First-principles data

[DFT-PBEsol] ScPb2SbO6 [I4/mmm]: lattice parameter a = 5.723 Å, unit-cell edge length c = 8.092 Å, crystallographic density D_x = 8.485 g/cm3, nearest-neighbor distance averaged over all atoms = 2.165 Å
[PBE+D3] lithium sulfide Li2S [Fm-3m], in the Li2Se lattice: lowest ω_opt(Γ) (< 0 if imaginary) = 261.5 cm⁻¹
[PET-OMAD-S (machine-learned potential)] Sc [Fm-3m]: bulk modulus B = 49 GPa [experiment: Sc (hcp, P63/mmc): bulk modulus = 58.4 GPa (298 K)]
[DFT (LDA)] Mo-Ni compound MoNi [P4/mmm]: average DOS within approximately ±0.2 eV of the Fermi level = 1.070 states/eV per atom, average Fermi velocity = 3.935 10⁵ m/s
[DFT-PBEsol] magnesium zinc oxide MgZnO2 [R3m]: ε(0) = 8
[EAM (force field)] Fe-Co-Au compound FeCoAu [Pmm2]: lowest ω_opt(Γ) (< 0 if imaginary) = 48.88 cm⁻¹
[DFT-PBE] calcium magnesium boride CaMgB8 [Pmn21], ε_biax = -1.5% in the (001) plane: d_max from B to its first coordination shell = 1.872 Å, ε_zz (z normal to the (001) plane) = 0.792 %
[GFN1-xTB (tight binding)] lead tin telluride Pb4SnTe5 [I4/mmm]: Voigt–Reuss–Hill shear modulus = 50.26 GPa, polycrystalline Young's modulus (Hill) = 128.6 GPa, elastic tensor component C11 = 169.6 GPa, elastic tensor component C12 = 140.3 GPa, elastic tensor component C13 = -17.36 GPa, elastic tensor component C33 = 324.4 GPa
[DFT-PBEsol] CsCuCl2 [Cmcm] (remark: doubtful): m_h* (harmonic average over directions) = 2.301 m_0
[PET-OMat-S (machine-learned potential)] La-Al compound La3Al [Pm-3m]: Voigt–Reuss–Hill shear modulus = 18.25 GPa, polycrystalline Young's modulus (Hill) = 46.74 GPa, elastic tensor component C11 = 50.59 GPa, elastic tensor component C12 = 28.01 GPa, elastic tensor component C44 = 25.17 GPa, Poisson's ratio (Voigt–Reuss–Hill average) = 0.281
[DFT-PBE] zirconium niobium nitride Zr2NbN3 [Cmcm]: average DOS within approximately ±0.4 eV of the Fermi level = 0.406 states/eV per atom
[r2SCAN+D3(BJ)] hafnium platinum sulfide HfPtS4 [P3m1]: elastic tensor component C33 = 35.93 GPa, elastic tensor component C44 = 9.54 GPa, Poisson's ratio (Voigt–Reuss–Hill average) = 0.247
[DFT-PBE] Al3NSb2 [P3m1]: mean atomic volume = 23 Å³ per atom
[DFT-r2SCAN] cobalt nickel silicide Co2NiSi6 [I4/mmm]: average DOS within approximately ±0.2 eV of the Fermi level = 0.235 states/eV per atom
[TPSS] Ag3AsS3 [R3c], -2.4% biaxial strain in the (0001) plane: m_h* (harmonic average over directions) = 0.559 m_0
[PET-OMat-S (machine-learned potential)] niobium vanadium oxide NbVO5 [Pmn21], -3% axial strain in the [010] direction: elastic strain energy = 3.911 meV atom⁻¹, axial stress under uniaxial loading (tensile positive) = -3.447 GPa
[DFT-r2SCAN] tantalum molybdenum nitride TaMoN [P4/nmm], ε_biax = -0.75% in the (110) plane: average DOS within approximately ±0.2 eV of the Fermi level = 0.249 states/eV per atom, elastic strain energy = 3.209 meV atom⁻¹, average of the two in-plane principal stresses (tension taken as positive) = -5.328 GPa
[DFT-PBEsol] rock-salt LaS [Fm-3m]: lattice parameter a = 5.806 Å, crystallographic density D_x = 5.803 g/cm3, nearest-neighbor distance averaged over all atoms = 2.903 Å [experiment: a = 5.857 Å (rocksalt, powder XRD), density = 5.61 g/cm³ (x-ray)]
[DFT-PBEsol] Li3Fe3TeO8 [R-3m], -0.8% axial strain in the [0001] direction: mean atomic volume = 10 Å³ per atom
[GLLB-SC] chalcopyrite CuBS2, biaxially strained by +2.4% in the (001) plane, cell otherwise fixed: CBM effective mass = 0.43 m_0
[DFT-PBE] Co-Al-Cd compound Co2Al13Cd [Amm2], ε_biax = +0.5% in the (001) plane: lattice parameter a = 8.591 Å, b lattice parameter = 5.308 Å, unit-cell edge length c = 11.65 Å, crystallographic density D_x = 3.631 g/cm3, nearest-neighbor distance averaged over all atoms = 2.547 Å, minimum first-shell distance around Co = 2.423 Å
[DFT-PBEsol] aluminum indium nitride Al2InN3 [P-3m1]: crystallographic density D_x = 6.014 g/cm3, nearest-neighbor distance averaged over all atoms = 2.096 Å, lattice parameter a = 3.003 Å, unit-cell edge length c = 7.453 Å, average distance from the Al site to its 6 nearest neighbors = 2.071 Å
[DFT-PBEsol] ZnS2O5 [Pbcn], on the lattice of ZnSe2O5: nearest-neighbor distance averaged over all atoms = 1.621 Å, average distance from the S site to its 3 nearest neighbors = 1.594 Å
[DFT-r2SCAN] LiSrNiF6 [P-31c]: net spin moment = 0.3 μ_B/atom
[PBE+D3(BJ)] CuAlO2 [P4/mmm]: mean atomic volume = 10 Å³ per atom [experiment: CuAlO2 (R-3m): volume = 10.04 Å³/atom (diffraction)]
[DFT-PBE] Au-Al-Sn compound Au4Al5Sn3 [P-42m], in the Au4Al5Ga3 lattice: average DOS within approximately ±0.4 eV of the Fermi level = 0.258 states/eV per atom
[PBE+D3(BJ)] BiYO2Te [I4mm], +2.4% axial strain in the [100] direction (remark: doubtful): ε(0) = 59
[revPBE] Ir-Sn compound IrSn2 [Fm-3m] (remark: without LO-TO splitting): maximum zone-center phonon frequency (no LO-TO splitting) = 148 cm⁻¹
[optB88-vdW] cadmium magnesium telluride CdMg5Te6 [C2]: m_h* (harmonic average over directions) = 0.526 m_0
[DFT-r2SCAN] TiNbMo2 [Imm2], +0.8% uniaxial strain along [100]: average DOS within approximately ±0.2 eV of the Fermi level = 0.823 states/eV per atom, average Fermi velocity = 4.288 10⁵ m/s, elastic strain energy = 0.630 meV atom⁻¹, axial stress under uniaxial loading (tensile positive) = 1.821 GPa
[PET-MAD-S 1.6 (machine-learned potential)] Ca-Zr-Ag-Pb compound CaZrAg2Pb2 [P-62m], 4 GPa: mean atomic volume = 23 Å³ per atom
[DFT-PBE] Mn [Fmmm], 20 GPa: computed band gap = 0.0 eV [experiment: Mn (β, P4132) at ambient pressure: band gap = 0 eV (metallic, no gap)]